First-principles data

With r²SCAN+rVV10, we obtain for ZnBe3Se4 in #38 a magnetization M of 0.0 μB per atom.
With r2SCAN meta-GGA, we obtain for Ta2TcB2 in #59 a magnetization M of 0.0 μB per atom.
Calculations on CoNi2Bi2S2 in #12 with r²SCAN+rVV10 yield a magnetization M of 0.0 μB per atom.
Calculations on Hf2Be17 in #166 with r2SCAN meta-GGA yield a magnetization M of 0.0 μB per atom.
Calculations on NdCo9Si4 in #140 with r2SCAN meta-GGA (remark: 4f moments left out) yield a magnetization M of 0.7 μB per atom. Experiment gives it a saturation moment per atom of 0.251 μB (2 K, magnetisation at 6 T).
With DFT (PBEsol), we obtain for Ni3Sn-type LaAl3 in P63/mmc a magnetization M of 0.0 μB per atom.
With r²SCAN+U, we obtain for La5W2O12 in #12 (remark: the magnetic order is undecided) a magnetization M of 0.1 μB per atom.
Calculations on Pr2CuGe6H3 in C2/m with r2SCAN meta-GGA (remark: 4f moments left out) yield a magnetization M of 0.0 μB per atom.
Calculations on Cd2PCl in #122 with r2SCAN meta-GGA yield a magnetization M of 0.0 μB per atom.
Calculations on MoSe2 in #187 with r²SCAN+rVV10 yield a magnetization M of 0.0 μB per atom.
Calculations on Lu15W8TcO48 in #3 with r2SCAN meta-GGA yield a magnetization M of 0.0 μB per atom.
With HSE06+D3, we obtain for ordered WSiSe0.5S3.5 in #7 a magnetization M of 0.0 μB per atom.